Simulation summary

compound & symmetry & theory & formation enthalpy [eV/atom] & observed \\
\hline
GeB$_{31}$P$_{32}$ & P$\bar{4}$3m & r²SCAN+rVV10 & -0.44 & - \\
La$_{2}$FeGaO$_{6}$ & R32 & HSE06 & -2.76 & - \\
BiSnTe3 & R3m & r²SCAN+rVV10 & -0.23 & - \\
UPt$_{6}$Sn & P4/mmm & r2SCAN & -0.59 & - \\
TlIn$_{2}$(BO$_{3}$)$_{3}$ & P$\bar{3}$c1 & r²SCAN+rVV10 & -2.14 & - \\
La$_{2}$IrBr$_{2}$ & P$\bar{3}$m1 & r2SCAN & -1.61 & - \\
Na$_{2}$Th$_{3}$Ge$_{3}$ & P6$_{3}$/mcm & r²SCAN+rVV10 & -0.50 & - \\
NaWS$_{4}$ & P1 & r²SCAN+rVV10 & -0.77 & - \\
GaTiTeSeSCl & P$\bar{3}$m1 & r²SCAN+D4 & -1.09 & - \\
KNiP & P4/nmm & r2SCAN & -0.51 & - \\
Cs$_{3}$SeS$_{4}$ & P$\bar{1}$ & r²SCAN+rVV10 & -0.92 & - \\
In$_{32}$GeBi$_{30}$Te & P4mm & r²SCAN+rVV10 & -0.03 & - \\
CoNiBeSi & P21 & r2SCAN & -0.40 & - \\
CuNiPtTe$_{3}$ & C2/m & r²SCAN+rVV10 & -0.15 & - \\
Ca6Cu6BiSbP4 & Amm2 & r²SCANh & -0.72 & - \\
YSn$_{3}$ & Amm2 & r2SCAN & -0.36 & YSn3 (Pm-3m): formation enthalpy = -209.2 kJ/mol, or -0.5421 eV/atom (calorimetry) \\
MgAl$_{2}$Te$_{2}$S$_{2}$ & P$\bar{3}$m1 & r²SCAN+rVV10 & -1.04 & - \\
CdBe$_{2}$S$_{3}$ & Cmc2$_{1}$ & r²SCAN+rVV10 & -1.06 & - \\
Rb3CuO2 & P41212 & r²SCAN+rVV10 & -1.17 & - \\
Mg2B3 & R-3m & r2SCAN & -0.16 & - \\
R8 tin & R$\bar{3}$ & PBEsol & 0.07 & Sn (gray, Fd-3m): formation enthalpy = -0.5 kcal/mol (298 K) \\
Hf$_{6}$AgC$_{4}$S$_{4}$ & P2/m & r2SCAN & -1.25 & - \\
Sr$_{2}$BeO$_{3}$ & Cmce & r²SCAN+rVV10 & -3.03 & - \\
Zr$_{2}$Nb$_{3}$AlGeSi$_{2}$ & P2$_{1}$ & r2SCAN & -0.79 & - \\
CaWN2 & P-6m2 & r2SCAN & -1.07 & - \\
Ti$_{4}$Nb$_{2}$CdB$_{10}$O$_{2}$ & P$\bar{6}$m2 & r2SCAN & -1.24 & - \\
vanadium dioxide & P$\bar{1}$ & r²SCAN+U & -2.46 & VO2 (α): formation enthalpy = -714.1 kJ/mol (298 K) \\
ZrTa$_{2}$SnC$_{2}$ & R$\bar{3}$m & r2SCAN & -0.66 & - \\
Li$_{4}$Sc$_{3}$Zr$_{7}$Co$_{8}$Cu$_{3}$Sn$_{6}$Sb$_{4}$ & Cm & r2SCAN & -0.53 & - \\
InTi$_{2}$OTe$_{2}$ & P4/mmm & r2SCAN & -1.33 & - \\
GaCrSe$_{3}$ & R3m & r²SCAN+rVV10 & -0.76 & - \\
MoTeF$_{12}$ & P2$_{1}$/m & r²SCAN+rVV10 & -2.46 & - \\